DFT results

MgCdZn₂O₄ (space group Amm2) was studied in HSE06@PBE, where its computed energy band gap equals 2.2 eV. A substitutional Br impurity at the Se site (Br(Se)) (site 1 of 5) in Hf₃SSe₅ (space group P3m1) (substitution level 1/20) was studied in AM05, where its computed E_LUMO − E_HOMO equals 0.000 eV. A substitutional O impurity at the N site (O(N)) (site 2 of 3) in B₄N₃P (space group Cm) (substitution level 1/15) was studied in DFT (PBE), where its electronic density of states near the Fermi level (within about 0.4 eV) equals 0.177 states/eV per atom. The (100) face of SrSnP (space group P4/nmm) (film thickness 10.8 Å) was studied in DFT (PBEsol), where its WF equals 3.5 eV. As measured, unstrained BaSnO3 (Pm-3m) has a band gap of 3.15 eV (powder, diffuse reflectance). BaSnO₃ (barium metastannate) (space group Cmmm) ((110) biaxial strain, ε∥ = -1.2%) was studied in PBE+D3, where its computed largest eigenvalue gap in the neighborhood of the Fermi level equals 0.362 eV and its computed E_LUMO − E_HOMO equals 0.362 eV. Within DFT (LDA), 1T-SnSSe (remark: doubtful: it includes the strain energy of another functional's geometry) is found to have a ΔHf of -0.4 eV/atom. Within DFT (PBE), the (11-20) surface of TiAl (space group P-6m2) (10.1 Å film) is found to have an average distance from each atom to its closest neighbor of 2.755 Å, a film thickness t from the outermost nuclear positions of 8.553 Å and a separation of the closest pair of atoms of 2.704 Å. An isolated sheet of SnCuO₂ (space group P4mm) (2 ML) was studied in PBE+D3(BJ) (remark: doubtful), where its electronic density of states near the Fermi level (within about 0.2 eV) equals 0.320 states/eV per atom. Within DFT (PBEsol), the (111) face of vacancy-ordered double perovskite cesium hexachlorotellurate(IV) (space group Fm-3m) (film thickness 18.1 Å) is found to have an electron affinity of 3.4 eV. The neutral Ge vacancy (V(Ge)) (next to 6 Fe and 3 Hf) in HfFeGe (space group P31m) (supercell of 27 atoms) was studied in DFT (r2SCAN), where its electronic density of states near the Fermi level (within about 0.4 eV) equals 0.568 states/eV per atom, its DOS spin polarization near EF equals -33.63 %, its net spin magnetisation per cell equals 16.8 μ_B and its maximum site-projected spin moment equals 2.291 μ_B. A substitutional Ga impurity at the Sn site (Ga(Sn)) (site 1 of 3) in ordered Sn₀.₃₇₅Si₀.₆₂₅ (space group Pmm2) (substitution level 1/12) was studied in DFT (r2SCAN), where its computed E_LUMO − E_HOMO equals 0.000 eV. BiSb₃Te₆ (space group Cm) was studied in PBE+D3(BJ), where its cell parameter a equals 15.33 Å, its length of lattice vector b equals 4.263 Å, its unit cell dimension c equals 9.619 Å, its density ρ equals 7.098 g cm⁻³, its average distance from each atom to its closest neighbor equals 2.920 Å and its angle β between the conventional lattice vectors a and c equals 94.32 deg. The (11-20) face of In₂GaAl₂P₅ (space group R3m) (film thickness 8.0 Å) was studied in DFT (PBEsol), where its electron affinity equals 4.1 eV. As measured, undoped In2O3 (Ia-3) has a band gap of 2.6 eV. Within HSE06@PBE, a substitutional Ga impurity at the In site (Ga(In)) in Rh2O3(II)-type diindium trioxide (6.25% Ga substitution) is found to have a computed largest eigenvalue gap in the neighborhood of the Fermi level of 2.451 eV and a computed E_LUMO − E_HOMO of 2.451 eV. Within AM05, MgCd₂HgSe₄ (space group Cm) is found to have an average volume per atom of 29 Å^3/atom. Within DFT (r2SCAN), the (100) surface of AgIn (space group C2/m) (14.3 Å film) is found to have an average distance from each atom to its closest neighbor of 2.897 Å, a film thickness t from the outermost nuclear positions of 12.66 Å and a separation of the closest pair of atoms of 2.844 Å.